DFT results

1. Zn7Ta6 (R-3m, rhombohedral): HISS theoretical bandgap energy 0.00 eV
2. Ta8Ru (I4/mmm), (110) surface, 20.7 Å film: PBEsol theoretical bandgap energy 0.00 eV
3. TaHfN2 (P-3m1, trigonal): HSE12s theoretical bandgap energy 0.00 eV
4. scheelite-type CrSrO4: HSE06 theoretical bandgap energy 4.00 eV [observed: CrSrO4 (monazite-type, P21/c): band gap = 2.45 eV (optical absorption)]
5. Al3GaBAs5 (R3m, rhombohedral): HSEsol theoretical bandgap energy 0.86 eV
6. PtKF6 (R-3m, rhombohedral), (11-20) surface, 7.6 Å film: HSE06 theoretical bandgap energy 0.00 eV
7. ZnRh5 (P4/mmm, tetragonal), (101) surface, 7.8 Å film: r2SCAN theoretical bandgap energy 0.00 eV
8. ZnCd3S3Se (Cm, monoclinic): HISS theoretical bandgap energy 2.39 eV